1. rutile NbO2 [P42/mnm]: DFT-PBEsol volume per atom 11.7 Å³ per atom [observed: NbO2 (I41/a): volume = 11.72 Å³/atom (diffraction)]
2. ThCr2Si2-type As₂LaPd₂, under biaxial strain of -1% in the (001) plane: DFT-PBE volume per atom 20.0 Å³ per atom